Simulation summary

Within DFT-r2SCAN, the (100) surface of ScInZnSe3 (space group P21/m) (thickness t = 14.6 Å) is found to have a calculated lowest direct band-gap energy E_dir of 1.621 eV. Within DFT (LDA), the (11-20) surface of In5N4P (space group R3m) (thickness t = 5.4 Å) is found to have a calculated lowest direct band-gap energy E_dir of 0.616 eV. Within HISS, Rb2NiAs2 (space group Cmcm) is found to have a calculated lowest direct band-gap energy E_dir of 2.131 eV. Within DFT (LDA), TeO3 (space group C2/m) is found to have a calculated lowest direct band-gap energy E_dir of 2.701 eV. Experimentally, CaF2 (Fm-3m) has a smallest direct gap of 12.1 eV (far-UV reflectance). CaF2 (space group Fm-3m) was studied in HISS, where its calculated lowest direct band-gap energy E_dir equals 10.79 eV. A freestanding sheet of TeS2 (space group C2) (layer number N = 1) was studied in sX-LDA, where its calculated lowest direct band-gap energy E_dir equals 2.623 eV. Within GW (G0W0@PBEsol), the (11-20) surface of Al4P3As (space group P3m1) (3.9 Å film) is found to have a calculated lowest direct band-gap energy E_dir of 3.870 eV. The (101) surface of NaBeP (space group P4/nmm) (thickness t = 13.0 Å) was studied in DFT-HSE06, where its calculated lowest direct band-gap energy E_dir equals 1.230 eV. The (010) surface of CaMg5Se6 (space group C2/m) (thickness t = 17.6 Å) was studied in HISS+SOC, where its calculated lowest direct band-gap energy E_dir equals 2.256 eV. A (100) thin film of MgBiS2Br (ca. 13 Å thick, in the ordered crystal's own setting, outermost Bi sites occupied by Sb) was studied in DFT-HSE06, where its calculated lowest direct band-gap energy E_dir equals 2.036 eV. The (11-20) surface of KNaCd2Sb2 (space group P-3m1) (4.8 Å film) was studied in DFT-HSE06, where its calculated lowest direct band-gap energy E_dir equals 1.358 eV. The (100) surface of Na3Tl2Br5 (space group C2/m) (thickness t = 6.3 Å) was studied in DFT-r2SCAN, where its calculated lowest direct band-gap energy E_dir equals 3.561 eV. The (11-20) surface of In2Ga2N3As (space group P3m1) (thickness t = 8.9 Å) was studied in DFT-r2SCAN, where its calculated lowest direct band-gap energy E_dir equals 0.204 eV. The (001) surface of Tl2HgBr4 (space group C2/m) (thickness t = 7.7 Å) was studied in HSEsol, where its calculated lowest direct band-gap energy E_dir equals 3.425 eV. Ag2GeS2Te (space group Imm2) was studied in DFT-HSE06, where its calculated lowest direct band-gap energy E_dir equals 0.995 eV. The (100) surface of BaCaCdSb2 (space group Cmc21) (thickness t = 4.7 Å) was studied in WC, where its calculated lowest direct band-gap energy E_dir equals 1.168 eV.